Within DFT (r2SCAN), Y4Ag3Zn [P4/mmm, tetragonal] (-2% equibiaxial strain in (001)) is found to have an average volume per atom of 23.1 A^3/atom. CdZn2Te3 [P3m1, trigonal] was studied in Stillinger-Weber (force field), where its average volume per atom equals 30.1 A^3/atom. MnNi10 [C2/m, monoclinic] (under uniaxial strain of +3.6% in the [010] direction) was studied in MEAM (force field), where its average volume per atom equals 11.2 A^3/atom. Within SCAN+rVV10, AgNaZnSiTe4 [I-4, tetragonal] is found to have an average volume per atom of 30.7 A^3/atom. Ni2CoCuIn2 [P3m1, trigonal] (-1.5% equibiaxial strain in (0001)) was studied in SevenNet-l3i5 (machine-learned potential), where its average volume per atom equals 13.8 A^3/atom. CdSn2As2 [R-3m, rhombohedral] was studied in DFT (r2SCAN), where its average volume per atom equals 24.7 A^3/atom. Within rVV10, Mn3Sn [P63/mmc] (at 4 GPa) is found to have an average volume per atom of 13.7 A^3/atom. CaLaZn [I4mm, tetragonal] was studied in vdW-DF-cx, where its average volume per atom equals 28.9 A^3/atom. La2Ni4GeSb3 [P-4m2, tetragonal] was studied in DFT (r2SCAN), where its average volume per atom equals 19.4 A^3/atom. YOs2GeP [I4mm, tetragonal] was studied in DFT-PBEsol, where its average volume per atom equals 16.5 A^3/atom. Within rVV10, Nb2SnVS8 [Pmm2, orthorhombic] is found to have an average volume per atom of 20.7 A^3/atom. LaFCl2 [R3m, rhombohedral] (8 GPa) was studied in rev-vdW-DF2, where its average volume per atom equals 19.8 A^3/atom. Pt2Al3 [P-3m1, trigonal] (under uniaxial strain of +2.4% in the [0001] direction) was studied in rMS-RPBEl, where its average volume per atom equals 16.2 A^3/atom. Lu5Se4O [I4/mmm, tetragonal] was studied in SOGGA11, where its average volume per atom equals 21.2 A^3/atom. Within DFT (r2SCAN), Ta5Mn3 [P4/mmm] is found to have an average volume per atom of 15.2 A^3/atom. K2TiBr4I2 [C2/m, monoclinic] was studied in DFT-PBEsol, where its average volume per atom equals 33.2 A^3/atom. Within DFT (r2SCAN), In4AlN3As2 [Cm] is found to have an average volume per atom of 18.5 A^3/atom. Within PET-OMat-S (machine-learned potential), RuCo3GeSi3 [R3, rhombohedral] is found to have an average volume per atom of 11.9 A^3/atom. Within r2SCAN+D3(BJ), V2Sn3Se10 [P-3m1, trigonal] (8 GPa) is found to have an average volume per atom of 20.7 A^3/atom. Cu2ZnGeS4 [Ama2, orthorhombic] (+0.75% equibiaxial strain in (100)) was studied in DFT-PBEsol, where its average volume per atom equals 18.6 A^3/atom. Within SevenNet-0 (machine-learned potential), Fe5Co2Ni [I4/mmm, tetragonal] is found to have an average volume per atom of 11.2 A^3/atom. Within DFT (r2SCAN), AlAsO4 [P1] is found to have an average volume per atom of 14.8 A^3/atom. In experiments on AlAsO4 (P3121), the volume is 13.68 Å³/atom (diffraction). cubic BaNbO3 (+0.5% equibiaxial strain in (111)) was studied in PET-MAD-S 1.6 (machine-learned potential), where its average volume per atom equals 13.9 A^3/atom. Experiment gives unstrained BaNbO3 (Pm-3m) a volume of 13.18 Å³/atom (diffraction). Within DFT (r2SCAN), CdPbSeTe [P4/nmm, tetragonal] (1 GPa) is found to have an average volume per atom of 29.0 A^3/atom. Ca2Rh3Zn [R-3m, rhombohedral] was studied in SOGGA, where its average volume per atom equals 17.2 A^3/atom. TiMoSi6C8 [R3m] (at 20 GPa) was studied in DFT (r2SCAN), where its average volume per atom equals 10.2 A^3/atom. Within DFT-PBEsol, Pt3Ni5Ge3Si5 [Cm, monoclinic] is found to have an average volume per atom of 13.5 A^3/atom. Within HISS, BaCa2Sn [Cmcm, orthorhombic] (+1.6% equibiaxial strain in (001)) is found to have an average volume per atom of 41.5 A^3/atom. Ga6AsSb5 [Pmm2, orthorhombic] was studied in DFT (LDA), where its average volume per atom equals 27.3 A^3/atom. Within r2SCAN+D3(BJ), CAl4Cl6O [R3m, rhombohedral] (2 GPa) is found to have an average volume per atom of 23.4 A^3/atom. PtMo2Se2Te4 [P-6m2, hexagonal] was studied in rev-vdW-DF2, where its average volume per atom equals 24.9 A^3/atom. Zr2WRu3Si3 [Amm2, orthorhombic] (-1.5% equibiaxial strain in (001)) was studied in SG4, where its average volume per atom equals 14.7 A^3/atom.